Relaxed structures from a DFT study of Ba on Si's site in ZrSiO4 (I41/amd)

They can include metastable forms and reference structures, such as a clean host or a free molecule. Learned potentials proposed many of the starting structures, and made any amorphous part.

A periodic cell (BaO64Si15Zr16), relaxed in DD-RSH-CAM with forces of up to 0.13 eV/Å left:
96
Lattice="6.6226 -6.6226 5.988 6.6226 6.6226 5.988 -6.6226 -6.6226 5.988" pbc="T T T"
O -1.207 -1.61 2.687
O 1.227 -1.623 2.707
Si 0.002 -1.646 3.748
Zr 3.25 1.612 3.874
O 3.38 -2.883 4.237
O 3.368 -0.481 4.198
O -0.009 -2.883 4.812
O -0.017 -0.522 4.896
Zr -0.007 -4.954 5.3
Si 3.343 -1.661 5.288
O 4.524 -5.048 5.636
O -4.558 -4.976 5.654
O -2.133 -4.96 5.708
O 2.11 -4.971 5.714
O 4.569 1.652 5.727
O 2.147 1.634 5.847
O 2.118 -1.681 6.338
O 4.525 -1.55 6.394
Zr -0.015 -1.701 6.694
Zr 6.626 5.051 6.711
O 6.629 -6.239 6.828
Si -3.362 -4.995 6.763
Si 3.351 -4.999 6.759
Zr 6.601 -1.28 6.834
Si 3.383 1.649 6.833
O -0.023 -6.199 7.167
O -0.006 -3.796 7.157
O 6.62 0.615 7.217
O 6.624 2.973 7.218
O -3.331 -6.21 7.816
O 3.335 -6.199 7.831
O -3.497 -3.776 7.824
O 3.48 -3.764 7.801
O 3.424 0.435 7.899
O 3.378 2.866 7.894
Ba 6.664 -4.173 8.034
Zr 3.354 -8.261 8.25
Zr -3.333 -8.27 8.265
Si -0.007 -5 8.25
Zr 3.281 -1.667 8.258
Si 6.623 1.822 8.313
O 1.234 -8.166 8.587
O -1.225 -1.794 8.595
O 1.207 -1.779 8.598
O -1.203 -8.271 8.663
O 5.438 -1.645 8.675
O 7.8 -1.623 8.673
O -1.21 -4.986 9.321
O 1.199 -4.992 9.319
O 5.421 1.704 9.375
O 7.823 1.7 9.378
Si 0.048 -8.19 9.644
O 5.3 -5.11 9.642
Si -0.01 -1.82 9.635
O 7.95 -5.146 9.655
Si 6.62 -1.604 9.792
Zr 9.916 1.65 9.782
Zr 3.326 1.654 9.771
Zr 3.38 -5.005 9.854
O 3.279 -9.498 10.184
O 3.244 -7.096 10.198
O 3.307 -2.868 10.16
O 9.932 -2.874 10.158
O 3.314 -0.464 10.184
O 9.94 -0.472 10.16
O 0.407 -9.618 10.418
O -0.028 -0.589 10.628
O -0.024 -7.122 10.84
O 0.002 -2.937 10.779
O 6.631 -2.858 10.788
O 6.612 -0.415 10.845
Zr 0.008 -11.886 11.029
Zr 6.616 -5.059 11.249
Zr 0 -4.901 11.206
Si 9.937 -1.676 11.239
Si 3.25 -8.299 11.261
Si 3.315 -1.677 11.252
O -0.181 -9.768 11.68
O 2.049 -4.974 11.717
O 4.473 -4.957 11.83
O 2.031 -8.254 12.339
O 4.457 -8.315 12.334
O 2.103 -1.682 12.31
O 4.527 -1.691 12.322
O 8.724 -1.676 12.298
O 11.145 -1.683 12.305
Zr 6.629 -1.678 12.723
Si 3.237 -4.967 12.82
O 6.586 -6.245 13.139
O 6.65 -3.767 13.169
O 3.214 -6.193 13.873
O 3.233 -3.759 13.895
Zr 3.324 -8.296 14.24
Si 6.631 -5.02 14.172
O 7.864 -5.154 15.21
O 5.413 -5.023 15.244

A periodic cell (BaO64Si15Zr16, charge -2), relaxed in DD-RSH-CAM with forces of up to 0.28 eV/Å left:
96
Lattice="6.6226 -6.6226 5.988 6.6226 6.6226 5.988 -6.6226 -6.6226 5.988" pbc="T T T"
O -1.198 -1.614 2.65
O 1.233 -1.601 2.721
Si -0.014 -1.655 3.744
O 1.49 1.046 3.971
Zr 3.374 1.57 4.003
O 3.496 -0.525 4.138
O 3.321 -2.909 4.202
O -0.009 -2.916 4.775
O -0.167 -0.567 4.928
Zr 0.002 -4.978 5.234
Si 3.298 -1.675 5.235
O 4.41 -5.114 5.542
O -2.097 -4.983 5.664
O 2.061 -4.982 5.694
O -4.527 -4.899 5.709
O 4.589 1.627 5.755
O 2.184 1.868 5.934
O 2.059 -1.645 6.261
O 4.446 -1.496 6.336
Zr 6.542 -1.607 6.494
O 6.052 -3.49 6.552
Si 3.319 -4.982 6.727
Zr -0.027 -1.706 6.72
Zr 6.618 5.114 6.664
O 6.569 -6.22 6.835
Si -3.282 -4.983 6.751
Si 3.417 1.706 6.882
O -0.017 -6.176 7.134
O -0.023 -3.779 7.14
O 6.629 0.464 7.144
O 6.643 2.882 7.174
O -3.338 -6.204 7.79
O 3.366 -6.17 7.815
O -3.32 -3.771 7.825
O 3.365 -3.738 7.753
O 3.356 0.468 7.906
O 3.484 2.904 7.941
Zr -3.312 -8.272 8.226
Zr 3.354 -8.24 8.231
Si 0.016 -4.98 8.236
Ba 7.313 -4.361 8.229
Zr 3.319 -1.661 8.234
Si 6.617 1.666 8.224
O -1.186 -8.228 8.549
O 1.252 -8.133 8.534
O -1.222 -1.726 8.612
O 1.215 -1.73 8.595
O 7.807 -1.705 8.613
O 5.378 -1.67 8.678
O -1.186 -4.973 9.318
O 1.233 -4.954 9.285
O 5.423 1.625 9.326
O 7.819 1.632 9.318
Si 0.044 -8.183 9.586
O 5.387 -5.008 9.614
Si 0.006 -1.706 9.662
Si 6.609 -1.648 9.705
Zr 9.891 1.626 9.735
Zr 3.479 -4.973 9.787
Zr 3.305 1.669 9.78
O 3.3 -2.864 10.143
O 9.92 -2.901 10.147
O 9.9 -0.499 10.114
O 3.314 -9.479 10.171
O 3.299 -7.075 10.171
O 3.277 -0.444 10.178
O 0.158 -9.424 10.533
O -0.003 -0.461 10.636
O -0.015 -7.011 10.711
O 0.006 -2.874 10.773
O 6.696 -2.885 10.754
O 6.63 -0.456 10.79
Zr -0.114 -11.574 11.14
Si 3.288 -8.282 11.237
Zr 0.072 -4.911 11.223
Si 3.302 -1.668 11.223
Si 9.929 -1.686 11.209
Zr 6.645 -5.08 11.306
O 2.101 -4.963 11.672
O 4.513 -4.985 11.806
O 2.07 -8.292 12.293
O 4.472 -8.306 12.334
O 2.108 -1.674 12.306
O 4.528 -1.683 12.267
O 8.739 -1.659 12.284
O 11.14 -1.679 12.269
Zr 6.642 -1.669 12.669
Si 3.269 -4.967 12.782
O 6.646 -6.206 13.188
O 6.62 -3.741 13.165
O 3.242 -6.193 13.833
O 3.251 -3.755 13.847
Zr 3.306 -8.289 14.215
Si 6.637 -4.959 14.219
O 5.387 -4.965 15.245
O 7.854 -4.963 15.274

A periodic cell (BaO64Si15Zr16, charge -1, net moment 1 μB), relaxed in DD-RSH-CAM with forces of up to 0.23 eV/Å left:
96
Lattice="6.6226 -6.6226 5.988 6.6226 6.6226 5.988 -6.6226 -6.6226 5.988" pbc="T T T"
O -1.215 -1.602 2.704
O 1.214 -1.625 2.664
Si 0.018 -1.655 3.743
Zr 3.181 1.638 3.798
O 3.322 -2.87 4.174
O 3.338 -0.462 4.185
O 0.012 -2.905 4.785
O 0.1 -0.543 4.917
Zr 0.005 -4.976 5.238
Si 3.337 -1.672 5.244
O -4.429 -5.069 5.558
O -2.066 -4.984 5.691
O 2.109 -4.975 5.667
O 4.545 -4.913 5.709
O 4.531 1.653 5.687
O 2.123 1.641 5.835
O 2.149 -1.691 6.338
O 4.556 -1.679 6.305
O 7.143 -3.522 6.642
Zr 6.675 -1.53 6.556
Si -3.317 -4.989 6.733
Si 3.3 -4.987 6.749
Zr 0.017 -1.707 6.715
Zr 6.636 5.093 6.678
O 6.691 -6.228 6.838
Si 3.372 1.651 6.806
O 0.007 -6.185 7.14
O 0.015 -3.787 7.136
O 6.62 0.477 7.158
O 6.608 2.888 7.173
O -3.347 -6.185 7.812
O 3.319 -6.2 7.803
O -3.369 -3.756 7.772
O 3.357 -3.788 7.848
O 3.4 0.425 7.853
O 3.39 2.861 7.868
Zr -3.337 -8.257 8.232
Zr 3.329 -8.278 8.23
Si -0.034 -4.985 8.228
Ba 6.031 -4.377 8.224
Zr 3.311 -1.66 8.232
Si 6.637 1.687 8.236
O -1.226 -8.187 8.571
O 1.208 -8.228 8.575
O -1.209 -1.741 8.595
O 1.226 -1.748 8.611
O 5.441 -1.705 8.615
O 7.852 -1.666 8.661
O -1.235 -4.956 9.291
O 1.176 -4.97 9.307
O 5.438 1.639 9.328
O 7.836 1.644 9.324
Si -0.013 -8.212 9.624
O 7.879 -5.036 9.626
Si 0 -1.721 9.658
Si 6.639 -1.648 9.715
Zr 3.359 1.635 9.747
O 5.176 -5.484 9.82
Zr 9.941 1.657 9.762
Zr 3.188 -5.025 9.912
O 3.196 -7.114 10.147
O 9.945 -2.869 10.146
O 3.343 -0.497 10.126
O 3.313 -9.512 10.174
O 3.332 -2.903 10.157
O 9.966 -0.449 10.175
O -0.06 -9.439 10.61
O 0.007 -0.472 10.628
O 0.01 -7.014 10.734
O -0.001 -2.88 10.777
O 6.565 -2.893 10.754
O 6.625 -0.457 10.797
Zr 0.088 -11.649 11.129
Si 3.323 -8.294 11.226
Zr -0.067 -4.904 11.226
Si 3.324 -1.686 11.22
Si 9.945 -1.671 11.226
Zr 6.673 -5.061 11.324
O 2.042 -4.981 11.72
O 4.466 -4.904 11.845
O 4.541 -8.284 12.278
O 2.142 -8.169 12.304
O 2.113 -1.686 12.278
O 4.522 -1.67 12.291
O 8.723 -1.69 12.277
O 11.143 -1.671 12.306
Zr 6.617 -1.667 12.691
Si 3.239 -4.957 12.829
O 6.631 -6.216 13.189
O 6.631 -3.757 13.161
O 3.257 -6.179 13.877
O 3.213 -3.744 13.883
Zr 3.308 -8.3 14.222
Si 6.625 -4.974 14.219
O 5.41 -4.978 15.279
O 7.866 -4.982 15.251

A periodic cell (BaO64Si15Zr16, charge -1, net moment 1 μB), relaxed in HSE06:
96
Lattice="6.6226 -6.6226 5.988 6.6226 6.6226 5.988 -6.6226 -6.6226 5.988" pbc="T T T"
O -1.232 -1.618 2.678
O 1.214 -1.601 2.723
Si -0.029 -1.65 3.759
O 1.437 1.096 3.823
Zr 3.423 1.601 3.923
O 3.303 -2.898 4.207
O 3.425 -0.486 4.171
O -0.026 -2.908 4.802
O -0.123 -0.533 4.937
Zr -0.017 -4.973 5.255
Si 3.288 -1.669 5.255
O 4.424 -5.081 5.574
O -2.113 -4.972 5.679
O 2.048 -4.981 5.708
O -4.568 -4.902 5.735
O 4.57 1.644 5.742
O 2.127 1.725 5.856
O 2.058 -1.655 6.303
O 4.471 -1.529 6.338
Zr 6.557 -1.532 6.587
O 6.051 -3.519 6.685
Zr -0.031 -1.703 6.737
Zr 6.6 5.105 6.705
Si -3.306 -4.985 6.765
Si 3.306 -4.985 6.751
Si 3.362 1.67 6.847
O 6.541 -6.212 6.883
O -0.019 -6.191 7.16
O -0.026 -3.778 7.154
O 6.613 0.48 7.171
O 6.626 2.906 7.189
O -3.319 -6.205 7.821
O 3.337 -6.188 7.832
O 3.357 -3.742 7.787
O -3.352 -3.783 7.871
O 3.34 0.442 7.899
O 3.392 2.889 7.903
Zr -3.336 -8.28 8.248
Zr 3.324 -8.255 8.249
Si 0.03 -4.984 8.247
Ba 7.23 -4.346 8.249
Zr 3.299 -1.67 8.25
Si 6.595 1.696 8.251
O -1.224 -8.239 8.599
O 1.223 -8.187 8.594
O -1.246 -1.738 8.636
O 1.204 -1.734 8.617
O 7.796 -1.684 8.627
O 5.375 -1.654 8.676
O -1.187 -4.966 9.326
O 1.239 -4.951 9.309
O 5.387 1.647 9.338
O 7.801 1.641 9.344
O 5.367 -5.039 9.615
Si 0.004 -8.216 9.651
Si -0.011 -1.711 9.683
Si 6.594 -1.639 9.733
Zr 3.437 -4.979 9.794
Zr 9.875 1.635 9.762
Zr 3.289 1.662 9.776
O 9.888 -0.487 10.14
O 3.293 -9.497 10.174
O 3.273 -7.073 10.193
O 3.29 -2.87 10.16
O 9.89 -2.906 10.171
O 3.266 -0.436 10.192
O 0.06 -9.452 10.642
O -0.013 -0.453 10.656
O -0.022 -7.009 10.757
O -0.01 -2.878 10.8
O 6.677 -2.901 10.763
O 6.606 -0.447 10.819
Zr -0.1 -11.633 11.158
Si 3.274 -8.294 11.25
Zr 0.054 -4.901 11.243
Si 3.29 -1.667 11.243
Si 9.908 -1.683 11.237
Zr 6.569 -5.057 11.327
O 2.078 -4.966 11.686
O 4.503 -4.97 11.83
O 2.05 -8.313 12.316
O 4.47 -8.314 12.346
O 2.086 -1.666 12.326
O 4.521 -1.691 12.294
O 8.705 -1.664 12.311
O 11.128 -1.682 12.293
Zr 6.618 -1.667 12.71
Si 3.245 -4.967 12.803
O 6.605 -6.221 13.207
O 6.607 -3.747 13.176
O 3.218 -6.202 13.85
O 3.223 -3.752 13.87
Zr 3.298 -8.281 14.237
Si 6.609 -4.969 14.237
O 5.358 -4.974 15.267
O 7.832 -4.971 15.298

A periodic cell (BaO64Si15Zr16, charge +4), relaxed in r2SCAN with forces of up to 0.66 eV/Å left:
96
Lattice="6.6226 -6.6226 5.988 6.6226 6.6226 5.988 -6.6226 -6.6226 5.988" pbc="T T T"
O 1.183 -1.609 2.595
O -1.232 -1.273 2.84
O 1.415 1.249 3.645
Si 0.16 -1.619 3.832
Zr 3.52 1.622 3.841
O 3.32 -2.895 4.144
O 3.323 -0.459 4.171
O -0.04 -2.909 4.73
O 0.16 -0.48 4.954
Zr 0.013 -4.981 5.221
Si 3.306 -1.687 5.231
O 4.551 -5.101 5.623
O -2.14 -4.963 5.63
O 2.102 -4.937 5.638
O 4.613 1.64 5.696
O -4.698 -4.968 5.846
O 2.145 1.695 5.764
O 2.105 -1.735 6.33
O 4.545 -1.602 6.268
Zr 6.603 -1.452 6.619
Si -3.306 -4.998 6.737
Si 3.326 -4.997 6.71
Zr 6.674 4.855 6.657
O 6.176 -3.591 6.783
Zr 0.012 -1.669 6.791
Si 3.388 1.662 6.78
O 0.008 -6.175 7.116
O -0.005 -3.738 7.118
O 6.69 0.518 7.118
O 6.577 2.927 7.201
O -3.295 -6.205 7.814
O 3.198 -6.206 7.793
O 3.426 -3.788 7.798
O 3.37 0.436 7.833
O 3.429 2.892 7.834
O -3.347 -3.788 7.853
Zr -3.284 -8.296 8.211
Zr 3.179 -8.283 8.227
Si 0.033 -4.954 8.178
Ba 7.296 -4.334 8.182
Zr 3.322 -1.669 8.213
Si 6.634 1.675 8.246
O 5.694 -6.503 8.39
O -1.238 -8.185 8.585
O 1.176 -8.213 8.57
O 7.83 -1.738 8.592
O 5.418 -1.599 8.588
O -1.201 -1.605 8.688
O 1.231 -1.602 8.681
O -1.148 -4.945 9.286
O 1.229 -4.918 9.271
O 5.421 1.608 9.307
O 7.851 1.656 9.3
O 5.342 -5.552 9.365
Si -0.028 -8.175 9.643
Zr 3.237 -4.986 9.708
Si 6.607 -1.66 9.682
Zr 3.354 1.644 9.706
Zr 9.91 1.634 9.702
Si 0.022 -1.568 9.753
O 3.339 -9.494 10.123
O 3.336 -2.883 10.108
O 9.921 -0.463 10.136
O 3.175 -7.068 10.166
O 9.987 -2.903 10.166
O 3.3 -0.423 10.157
O 6.605 -3.027 10.581
O 0.01 -9.413 10.657
O 0.01 -6.974 10.733
O 0.026 -2.834 10.796
O 6.647 -0.488 10.788
O 0.016 -0.386 10.903
Zr -0.058 -11.464 10.983
Si 3.297 -8.295 11.226
Zr 0.059 -4.922 11.191
Si 3.324 -1.67 11.189
Si 9.967 -1.671 11.232
Zr 6.668 -5.031 11.369
O 4.553 -4.968 11.606
O 2.096 -4.916 11.641
O 2.068 -8.366 12.293
O 4.532 -8.27 12.297
O 2.096 -1.667 12.269
O 4.543 -1.691 12.256
O 8.714 -1.713 12.269
O 11.181 -1.625 12.347
Si 3.34 -4.96 12.697
Zr 6.61 -1.633 12.667
O 6.638 -3.713 13.112
O 6.634 -6.173 13.181
O 3.304 -6.191 13.763
O 3.319 -3.747 13.775
Zr 3.349 -8.26 14.217
Si 6.652 -4.917 14.186
O 5.406 -4.916 15.224
O 7.866 -4.908 15.259

A periodic cell (BaO64Si15Zr16, charge -2), relaxed in DD-RSH-CAM with forces of up to 0.18 eV/Å left:
96
Lattice="6.6226 -6.6226 5.988 6.6226 6.6226 5.988 -6.6226 -6.6226 5.988" pbc="T T T"
O -1.235 -1.601 2.722
O 1.199 -1.613 2.653
Si 0.013 -1.658 3.742
Zr 3.141 1.649 3.796
O 3.308 -2.857 4.183
O 3.322 -0.453 4.183
O 0.008 -2.917 4.776
O 0.163 -0.565 4.924
Zr 0 -4.978 5.234
Si 3.334 -1.66 5.248
O -4.411 -5.114 5.546
O -2.059 -4.982 5.694
O 2.098 -4.982 5.665
O 4.527 -4.899 5.707
O 4.52 1.659 5.684
O 2.108 1.638 5.819
O 2.149 -1.684 6.346
O 4.551 -1.669 6.305
Zr 6.701 -1.61 6.492
O 7.199 -3.493 6.552
Si -3.316 -4.982 6.729
Zr 0.026 -1.708 6.719
Zr 6.627 5.119 6.669
O 6.677 -6.21 6.846
Si 3.284 -4.983 6.751
Si 3.353 1.655 6.793
O 0.018 -6.174 7.135
O 0.024 -3.781 7.141
O 6.616 0.463 7.144
O 6.602 2.883 7.172
O -3.366 -6.172 7.813
O 3.336 -6.205 7.789
O 3.324 -3.771 7.825
O -3.366 -3.737 7.752
O 3.38 0.431 7.847
O 3.372 2.865 7.859
Zr 3.313 -8.272 8.227
Zr -3.356 -8.239 8.231
Si -0.016 -4.981 8.239
Ba 5.937 -4.355 8.228
Zr 3.318 -1.668 8.227
Si 6.629 1.666 8.221
O 1.187 -8.23 8.548
O -1.253 -8.132 8.531
O -1.214 -1.73 8.596
O 1.22 -1.726 8.611
O 5.436 -1.704 8.615
O 7.867 -1.672 8.678
O -1.233 -4.954 9.287
O 1.187 -4.972 9.319
O 5.427 1.63 9.316
O 7.821 1.625 9.325
Si -0.045 -8.183 9.583
O 7.849 -5.01 9.605
Si -0.005 -1.705 9.663
Si 6.636 -1.649 9.705
Zr 3.357 1.626 9.737
Zr 9.938 1.668 9.782
O 5.136 -5.575 9.954
Zr 3.252 -5.05 9.99
O 3.13 -7.149 10.128
O 3.325 -2.899 10.148
O 9.946 -2.863 10.142
O 3.344 -0.497 10.115
O 3.301 -9.534 10.19
O 9.968 -0.445 10.177
O -0.162 -9.424 10.529
O 0.004 -0.459 10.636
O 0.017 -7.012 10.709
O -0.007 -2.873 10.773
O 6.549 -2.884 10.755
O 6.616 -0.456 10.789
Zr 0.108 -11.573 11.146
Si 3.327 -8.3 11.223
Zr -0.07 -4.912 11.223
Si 3.316 -1.685 11.21
Si 9.943 -1.668 11.223
Zr 6.599 -5.075 11.302
O 2.034 -4.996 11.745
O 4.44 -4.761 11.926
O 4.564 -8.268 12.25
O 2.177 -8.119 12.322
O 2.105 -1.677 12.27
O 4.507 -1.659 12.284
O 8.718 -1.685 12.268
O 11.136 -1.674 12.306
Zr 6.604 -1.667 12.668
Si 3.205 -4.918 12.872
O 6.602 -6.204 13.186
O 6.625 -3.742 13.165
O 3.267 -6.157 13.896
O 3.141 -3.718 13.93
Zr 3.302 -8.284 14.221
Si 6.608 -4.959 14.219
O 7.856 -4.965 15.248
O 5.393 -4.965 15.275
